## trigonal Te in P3121, (0001) surface, 18.0 Å film
GGA-PBEsol results
ionization energy: 5.10 eV
experiment: Te (P3121): ionisation energy 4.9 eV (sum of gap and electron affinity)

## GeSnSSe in R3m, (11-20) surface, 8.0 Å film
HSE06@PBE results
ionization energy: 5.11 eV

## hexagonal close-packed aluminium, (11-20) face, 9.9 Å thin film
SCAN results
remark: doubtful: it includes the strain energy of another functional's geometry
surface energy: 1.13 J/m²
experiment: Al (Fm-3m): mean surface energy 0.98 J/m²

## α-cristobalite GeO2 in P41212, Sb substituting for Ge, 1 in 8
GGA-PBEsol results
net spin moment of the cell: 1 μB
largest spin moment on one atom: 0.212 μB

## TaMoN2 in P-6, no. 174, Nb(Ta) defect (6-fold site), 16.7% Nb substitution
GGA-PBE results
density of states within about 0.4 eV of the Fermi level: 0.508 states/eV per atom

## β-SrSi2 in I41/amd
GGA-PBEsol results
formation energy: -0.43 eV per atom
experiment: formation enthalpy -120.9 kJ/mol (298 K, Knudsen effusion mass spectrometry and weight loss)

## CsRbSnBr6 in F-43m, no. 216
GGA-PBEsol results
formation energy: -1.40 eV per atom

## CuAl4, (001) film, about 12 Å thick ({311} on the underlying cubic axes), with Sn for the outermost Al
PBE+D3(BJ) results
work function: 4.05 eV

## VTaC2 in P4/mmm, neutral V vacancy, 32-atom cell
GGA-PBE results
mean outward shift of the defect site's first shell of neighbours: 0.043 Å
largest shift of a host atom: 0.128 Å

## LiTiO2 in I41/amd, neutral Li vacancy, 32-atom cell
GGA-PBE results
mean outward shift of the defect site's first shell of neighbours: 0.050 Å
largest shift of a host atom: 0.072 Å

## zinc-blende MgSe in F-43m
WC results
electron effective mass: 0.18 electron masses

## ZrTiN2 in P-6m2, no. 187, (11-20) face, 6.2 Å thin film
DFT-LDA results
work function: 3.75 eV

## NiCuAl3 in P3m1, no. 156
SevenNet-l3i5 (machine-learned potential) results
bulk modulus: 126 GPa

## ZrMoIr2Si2 in Pmc21, (010) surface, 21.7 Å film
GGA-PBEsol results
density of states within about 0.2 eV of the Fermi level: 0.621 states/eV per atom

## Ge2SiN4 in P21/m, no. 11, (0 1 0) face, 6.0 Å thin film
GGA-PBE results
ionization energy: 6.23 eV

## SrFe2O3 in Cmmm, (100) surface, 3.8 Å film
GGA-PBEsol results
largest spin moment on one atom: 3.071 μB

## GeBi2Se2Te2 in R3m, no. 160
DFT-LDA results
formation energy: -0.22 eV per atom

## rhombohedral tungsten disulphide, freestanding sheet, layer count 3
r2SCAN+rVV10 results
remark: doubtful
electron affinity: 3.94 eV

## cuprite (dicopper oxide)
AM05 results
volume: 12.7 Å³ per atom
experiment: volume 12.97 Å³/atom (diffraction)

## LaSi2TaO8 in I-4m2, no. 119, (1 0 0) face, 6.9 Å thin film
GGA-PBEsol results
mean distance to the nearest neighbour: 1.740 Å
distance between the film's outermost nuclei: 6.048 Å
shortest distance between two atoms: 1.589 Å

## MgCdCl4 in C2/m, no. 12
r²SCAN results
remark: doubtful: it includes the strain energy of another functional's geometry
formation energy: -1.74 eV per atom

## Sn2Si3C5 in R3m, no. 160, neutral Vac(Si) defect (site 3 of 3), 30-atom supercell
GGA-PBE results
remark: doubtful: the moment doesn't fit the electron count, so bands are partly filled on this k-mesh
net spin moment of the cell: 1.678 μB
largest spin moment on one atom: 0.714 μB

## PtIn2 in Fm-3m, (111) surface, 11.0 Å film
GGA-PBE results
remark: doubtful
density of states within about 0.2 eV of the Fermi level: 0.458 states/eV per atom

## Fe2CoPt2MnNi2 in C2/m, no. 12
RPBE results
remark: doubtful: it includes the strain energy of another functional's geometry
formation energy: -0.15 eV per atom